Computed values

In the lab, InFeO3 (P63/mmc) at ambient pressure shows a = 3.327, c = 12.175 Å (296 K, diffraction). With r2SCAN meta-GGA, we obtain for hexagonal InFeO3 (P63/mmc) (at 12 GPa) (remark: not the ground state) a unit-cell parameter a of 3.298 Å, a c of 11.90 Å, a density of 6.475 g/cm^3, an average nearest-neighbor distance ⟨dNN⟩ of 1.977 Å, a shortest Fe–neighbor distance in the first coordination shell of 1.904 Å and a largest Fe–ligand distance in the first coordination shell of 1.959 Å.
With r2SCAN meta-GGA, we obtain for CaNiAg4 (P-6m2, No. 187) an electronic density of states near the Fermi level (within about 0.2 eV) of 0.380 states/eV per atom, a directionally averaged bare plasma frequency of 5.076 eV, an ab-plane unscreened plasma frequency of 4.838 eV, a ħω_p,c of 5.520 eV, an orientationally averaged ρλ figure of merit of 14.10 10⁻¹⁶ Ω m² and a basal-plane resistivity scaling figure of merit (ρ0λ) of 15.56 10⁻¹⁶ Ω m².
With r2SCAN meta-GGA, we obtain for ordered Sn0.125Ge0.875 (I-42m, No. 121) an electronic density of states near the Fermi level (within about 0.4 eV) of 0.410 states/eV per atom and a highest Γ-point phonon frequency of the simulation cell of 196.9 cm-1.
Calculations on TcPd2PtO6 (Cmmm) with r2SCAN meta-GGA yield a density of 8.913 g/cm^3, an average nearest-neighbor distance ⟨dNN⟩ of 2.016 Å, a unit-cell parameter a of 6.849 Å, a cell length b of 10.08 Å, a c of 3.249 Å and an average distance from the Tc site to its 4 nearest neighbors of 2.042 Å.
Calculations on wurtzite MgS with RS-DDH yield a computed band gap of 5.3 eV.
Calculations on SrScF5 (P-1, No. 2) with PET-MAD-S 1.6 (machine-learned potential) yield a bulk elastic modulus of 38 GPa.
Calculations on Cs2NaCdF6 (Fm-3m, No. 225) with r2SCAN meta-GGA yield an atomic volume of 18 Å³ per atom.
With r2SCAN+SOC, we obtain for Rh2PtCoAl4 (R-3m) a total magnetic moment per atom of 0.2 μB per atom.
Calculations on MgTi2Cr (P4/mmm) (on the lattice of MgTi2Mo) with r2SCAN meta-GGA yield an electronic density of states near the Fermi level (within about 0.2 eV) of 0.974 states/eV per atom and a Fermi-surface average of vF of 2.030 10⁵ m/s.
With HISS, we obtain for TeS2 (C2) a computed band gap of 2.2 eV.
With HSE06 hybrid DFT, we obtain for NaAuSnSe2 (P2/c, No. 13) a computed direct band gap of 2.180 eV.
Calculations on RbAlSi (P-6m2, No. 187) with DFT (PBEsol) yield an elastic Debye temperature θD of 313.0 K.